Calculated properties

[LAK] Hf3VCN3 (Amm2), +1.5% shear strain between [010] and [001]: electronic density of states near the Fermi level (within about 0.2 eV) = 0.277 states/eV per atom, spin polarization around the Fermi energy = 18.50 %, maximum atom-resolved spin moment = 1.917 Bohr magnetons
[r2SCAN meta-GGA] AuAl (P4/mmm, no. 123), keeping the AuIn lattice: mean NN distance = 2.898 angstrom, mean bond length between the Al site and its 10 nearest neighbours = 3.006 angstrom
[DFT (PBE)] paraelectric LiNbO₃ (R3̄c, no. 167), +1% (112̄0) biaxial strain: unit-cell parameter a = 5.256 angstrom, c-axis lattice parameter = 13.93 angstrom, theoretical density = 4.455 g cm⁻³, mean NN distance = 1.995 angstrom, shortest Nb–X distance (X in the first shell) = 1.996 angstrom, first-shell Nb bond distance (max.) = 2.009 angstrom [measured: unstrained LiNbO3 (R-3c): a = 5.138, c = 13.499 Å (diffraction); unstrained LiNbO3 (R3c): density 4.65 g/cm³ (congruent composition)]
[GFN1-xTB (tight binding)] SbB7P8 (Pmm2): atomic volume = 16.7 Å³/atom
[DFT (PBE)] Mg₄PBr₅ (P6̄2m, no. 189): atomic volume = 29.1 Å³/atom
[PBE+D3(BJ)] CdMg₂CuO₄ (Pmm2, no. 25), at 6 GPa: atomic volume = 10.4 Å³/atom
[r2SCAN meta-GGA] NaMn₃F₇ (Imma, no. 74): maximum atom-resolved spin moment = 4.620 Bohr magnetons
[revPBE+SOC] Heusler MnRh₂Sn: electronic density of states near the Fermi level (within about 0.2 eV) = 0.490 states/eV per atom, average electron speed at the Fermi level = 3.818 10⁵ m/s, maximum atom-resolved spin moment = 3.827 Bohr magnetons